Calculated properties

| Crystal | Space group | Case | Theory | Calculated minimum direct energy gap [eV] | measured |
|---|---|---|---|---|---|
| BeZnSeTe | P3m1, No. 156 | (0001) in-plane biaxial strain of +1.5% | HSE06@PBE | 2.105 | - |
| ZnSiN₂ | R3m, No. 160 | +1.5% biaxial strain parallel to (0001), zero out-of-plane strain | PBE+D3(BJ) | 0.566 | - |
| antifluorite Na2S | Fm-3m | at 8 GPa | DFT-PBE | 3.059 | - |
| BN | F4̄3m, No. 216 | (110) in-plane biaxial strain of +3% | PBE+D3 | 7.958 | BN (hexagonal layered, P63/mmc): smallest direct gap 6.36 eV (film, 300 K, photocurrent excitation spectroscopy) |
| Ba₂CuO₂Br | R3̄m, No. 166 | lattice parameters set to Ba₂CuO₂Cl values | DFT-PBEsol | 2.170 | - |
| akimotoite (MgSiO₃) | - | - | HSEsol | 8.043 | MgSiO3 (enstatite, Pbca): band gap 8.8 eV (300 K, normal-incidence specular reflectance) |
| AlH₃ | R3̄c, No. 167 | (101̄0) in-plane biaxial strain of +1% | DFT-r2SCAN | 2.965 | unstrained AlH3 (R-3c): optical gap 3.72 eV (powder, UV-vis diffuse reflectance absorption edge) |
| InP | - | under uniaxial strain of +2% in the [111] direction | DFT-PBEsol | 0.434 | unstrained InP (zincblende, F-43m): band gap 1.34 eV (300 K) |
| CdTe | - | - | DFT-PBEsol | 0.622 | band gap 1.5 eV (bulk) |
| zinc-blende CdS | F-43m | at 2 GPa | PBE0 | 2.955 | CdS (sphalerite, F-43m) at ambient pressure: band gap 2.42 eV (298 K) |
| AlAs | - | +1.5% biaxial strain parallel to (110), zero out-of-plane strain | HSE03 | 2.348 | unstrained AlAs (zincblende, F-43m): smallest direct gap 3.03 eV (300 K, excitonic gap, photoluminescence) |
| dolomite-type MgB₂SnO₆ | - | - | PBE0@PBE | 6.592 | - |